Simulation summary

Compound; Symmetry; System; observed; Method; Remark; Result
monoclinic B5P2AsBi2; C2; at 5 GPa; -; LC-ωPBE; -; calculated bandgap 5.7 eV
rhombohedral GeSb2Te4; R3m; +2% biaxial strain in the (0001) plane; -; rev-vdW-DF2; -; "elastic strain energy 5.381 meV atom⁻¹; ⟨σ_∥⟩ (tension positive) 1.337 GPa"
LiVSe3; Cm; -; -; optB88-vdW; -; electron effective mass 1.63 m₀
hexagonal SrNiCuSi; P-6m2; -; -; PET-OMat-S (machine-learned potential); -; "elastic stiffness constant C44 14.96 GPa; Poisson's ratio (Voigt–Reuss–Hill average) 0.301; aggregate compressional wave velocity V_P 4.692 km/s; shear sound speed (polycrystalline) 2.502 km/s; θ_D^el 311.1 K"
Cs2LiAlCl6; Fm-3m; -; -; GGA-PBEsol; doubtful; hole conductivity effective mass (directional harmonic mean) 1.367 m₀
cubic Sc2HgIn; Fm-3m; -; -; GGA-PBEsol; -; lowest optical-branch frequency at the BZ center (negative for an imaginary mode) 90.78 1/cm
trigonal ordered CdS0.5Te0.5; P3m1; -; -; PET-OMAD-S (machine-learned potential); -; "G_H 11.95 GPa; Hill-averaged Young's modulus 33.08 GPa; elastic stiffness constant C11 65.65 GPa; elastic stiffness constant C12 39.42 GPa; elastic stiffness constant C13 34.32 GPa; elastic stiffness constant C33 79.68 GPa"
monoclinic Sr2Zn2In2GaPb3; C2; -; -; N12; -; calculated bandgap 0.0 eV
Ni3Zn3Si; R-3m; -; -; HISS; doubtful; average DOS within approximately ±0.2 eV of the Fermi level 0.302 states/eV per atom
tetragonal Ti2Ni; I4/mmm; +2.4% biaxial strain in the (001) plane, other dimensions held; -; WC; -; "average DOS within approximately ±0.2 eV of the Fermi level 0.805 states/eV per atom; average Fermi velocity 3.286 10⁵ m/s"
rock-salt BaO; Fm-3m; +1% biaxial strain in the (110) plane; unstrained BaO (NaCl type, Fm-3m): smallest direct gap = 3.98 eV (single crystal, 2 K, direct gap at X point); GGA-PBEsol; -; calculated E_g^dir 1.870 eV
chalcopyrite-type ZnGeP2; -; -; volume = 20.05 Å³/atom (diffraction); GGA-PBEsol; -; mean atomic volume 20 A^3/atom